DFT results

Calculations on MgTiAu₂ intermetallic in No. 194 with r2SCAN+SOC yield a volume of 17.9 Å³ per atom.
Calculations on gadolinium lithium oxide (GdLiO₂) in No. 166 with DFT-PBEsol yield a volume of 15.4 Å³ per atom.
Calculations on hafnium orthosilicate in No. 141 ((110) biaxial strain, ε = +1%) with r2SCAN0 yield a volume of 10.7 Å³ per atom. As measured, unstrained HfSiO4 (I41/amd) has a volume of 10.73 Å³/atom (diffraction).
Calculations on zinc telluride in No. 160 with Stillinger-Weber (force field) yield a volume of 28.4 Å³ per atom. As measured, ZnTe (F-43m) has a volume of 28.22 Å³/atom (diffraction).
With vdW-DF2, we obtain for sodium fluoride in No. 139 a volume of 16.1 Å³ per atom. In the lab, NaF (Fm-3m) shows a volume of 12.49 Å³/atom (341 K, diffraction).
Calculations on barium palladium phosphide (BaPd₂P₂) in No. 139 with MACE-MPA-0 (machine-learned potential) yield a volume of 21.4 Å³ per atom.
Calculations on tantalum copper germanide (TaCuGe) in No. 194 with DFT (r2SCAN) yield a volume of 14.6 Å³ per atom.
With DFT-PBEsol, we obtain for CaCdYZn intermetallic in No. 99 a volume of 24.3 Å³ per atom.
With r2SCAN+rVV10, we obtain for gallium(II) sulfide in No. 166 a volume of 21.6 Å³ per atom. As measured, GaS (P63/mmc) has a volume of 21.57 Å³/atom (diffraction).
With SevenNet-l3i5 (machine-learned potential), we obtain for LiSr₂NS in No. 123 a volume of 21.4 Å³ per atom.
Calculations on B₂NP in No. 122 (uniaxial strain ∥ [100]: -1%) with DFT (r2SCAN) yield a volume of 8.5 Å³ per atom.
Calculations on Nb₅Fe intermetallic in No. 65 with SCAN+rVV10 yield a volume of 16.4 Å³ per atom.
With DFT-PBEsol, we obtain for La4Cu3Ge in Pmm2 a volume of 24.1 Å³ per atom.
With DFT (r2SCAN), we obtain for La3SbAs2 in Immm a volume of 31.6 Å³ per atom.
With MACE-MPA-0 (machine-learned potential), we obtain for Hf₂Pt₂ZnHg intermetallic in No. 2 a volume of 18.1 Å³ per atom.
With DFT-PBEsol, we obtain for ordered GaSe₀.₇₅S₁.₂₅ in No. 1 ((001) biaxial strain, ε = +1.2%) a volume of 22.7 Å³ per atom.